| Crystal | Symmetry | Case | Method | Remark | Result | measured |
|---|---|---|---|---|---|---|
| B-tantalum pentoxide | - | - | PET-OMAD-S (machine-learned potential) | - | average volume per atom 12.0 Å³ per atom | Ta2O5 (Pmmm): volume 12.73 Å³/atom (diffraction) |
| Heusler MnCo2Si | Fm-3m | point defect As_Mn, 1-in-8 replacement | MS-B86bl | doubtful: it includes the strain energy of another functional's geometry | ΔE_sub 1.42 eV | - |
| (11-20) PbSnSSe surface | R3m | 8.4-Å-thick slab | MS1 | doubtful: the cells may differ in a second way, such as a distortion that only some of them made, so their differences needn't come from the stated change | calculated bandgap energy 1.05 eV | - |
| Ru2IrCo | P-6m2 | - | GGA-PBEsol | - | frequency of the lowest Γ-point optical mode (negative values denote imaginary frequencies) 61.81 cm^-1 | - |
| InGa4BP6 | Cm | - | MACE-MPA-0 (machine-learned potential) | - | E_f -0.22 eV/atom | - |
| Pt6AuIn | P4/mmm | point defect Pt_In^×, 32-atom supercell, elemental reference states | mBEEF | doubtful: it includes the strain energy of another functional's geometry | formation energy 1.66 eV | - |
| HfPt4Se10 | P-3m1 | point defect V_Se^× (site 2 of 5), calculated in a cell of 45 atoms | optB88-vdW | - | DOS within ~0.4 eV of E_F 0.229 states/eV per atom | - |
| Cu2Cr3TaS8 | P2/m | point defect Ti_Cr (site 2 of 2), 1-in-6 replacement | PBEsol+DMFT | not the ground state | largest persistent d-electron local moment in the paramagnet 2.875 μ_B; largest equal-time local magnetic moment of any d shell 3.156 μ_B | - |
| PbCdSn2Te3Se | Pmmm | - | PET-OMat-S (machine-learned potential) | - | elastic Debye temperature θ_D 181.0 K | - |
| (0001) GdCd3 surface | P6_3/mmc | 4.9-Å-thick slab | HSE06 | - | calculated bandgap energy 0.00 eV | - |
| Ag2Cu3 | P4/nmm | point defect Cd_Ag (13-fold site), 1-in-16 replacement | BEEF-vdW | - | DOS within ~0.4 eV of E_F 0.301 states/eV per atom | - |
| CsGaH4 | Pnma | (100) surface, 4.9 Å film | HISS+SOC | - | electron affinity (EA) 1.09 eV | - |
| NaMg2AlS4 | I-42m | neutral Mg-on-Na antisite, 64-atom cell | r²SCAN | - | average displacement of first-nearest-neighbor atoms away from the defect site -0.191 Å; largest displacement of a host atom 0.191 Å | - |
| PtGaGe | F-43m | Au substituting for Pt, 1 in 8 | r²SCAN | doubtful | ΔE_sub 1.21 eV | - |
| La2Rh2Zn | - | slab cut parallel to the (001) plane, slab thickness of about 12 Å, indexed in the ordered cell, Rh atoms nearest the surface replaced with Co | GGA-PBEsol | - | mean nearest-neighbour distance 2.494 Å; out-of-plane distance between the outermost atoms 10.18 Å; separation between a replacement atom and the closest atom in the rest of the thin film 2.211 Å | - |
| RbTl3I4 | Cmmm | point defect H_i^×, calculated in a cell of 32 atoms | DSH | - | calculated electronic gap between occupied and empty levels 2.038 eV; total magnetic moment per cell 1 μ_B; highest spin magnetic moment among all atomic sites 0.567 μ_B | - |